DFT results

| compound | method | volume [Å³ per atom] | experimental value |
|---|---|---|---|
| B1 silver chloride | DFT-LDA | 19.2 | volume 21.33 Å³/atom (diffraction) |